{"compound": "RhCo2Ni", "space_group": "Pmm2", "system": "+2.4% uniaxial strain along [010]", "method": "PET-OMat-S (machine-learned potential)", "energy relative to the unstrained cell [meV/atom]": 5.742, "uniaxial stress, positive in tension [GPa]": 6.531}
{"compound": "InTi2S4I", "space_group": "P4/mmm", "method": "LDA", "density of states within about 0.2 eV of the Fermi level [states/eV per atom]": 0.749}
{"compound": "ZrTa", "space_group": "Cmmm", "method": "GGA-PBE", "density of states at the Fermi level [states/eV per atom]": 1.682, "mean Fermi velocity [10⁵ m/s]": 4.170}
{"compound": "SrAg2Si2", "space_group": "I4/mmm", "method": "GGA-PBE", "volume [Å³ per atom]": 20.5, "expt.": "volume 20.11 Å³/atom (diffraction)"}